Calculated properties

AM05 predicts that SiGe (P1, triclinic) (at p = 10 GPa) has an average volume per atom of 17.3 Å³/atom. Experimentally, Li2GeO3 (Cmc21) has a volume of 10.66 Å³/atom (diffraction). rigid-ion Morse (force field) gives Li2GeO3 (Cmc21) an average volume per atom of 11.0 Å³/atom. PBE+U gives CoZn2V2O8 (C2/c) an average volume per atom of 10.6 Å³/atom. Experimentally, CdS (F-43m) has a volume of 24.81 Å³/atom (diffraction). r²SCAN predicts that CdS (P63mc) has an average volume per atom of 25.5 Å³/atom. MACE-MPA-0 (machine-learned potential) gives SnTi2Sr3O9 (P4/mmm, tetragonal) (uniaxial [001] strain of -2.4%) an average volume per atom of 12.6 Å³/atom. SevenNet-0 (machine-learned potential) predicts that Sn4Ge3C (P-43m, cubic) (at p = 3 GPa) has an average volume per atom of 24.5 Å³/atom. When unstrained InN (P63mc) is measured, the volume is 15.39 Å³/atom (diffraction). GFN1-xTB (tight binding) predicts that rocksalt InN (-0.75% (001) biaxial strain) has an average volume per atom of 14.2 Å³/atom. PET-OMAD-S (machine-learned potential) predicts that MoTiHf2C4 (C2/m, monoclinic) (uniaxial [010] strain of -1.5%) has an average volume per atom of 11.0 Å³/atom.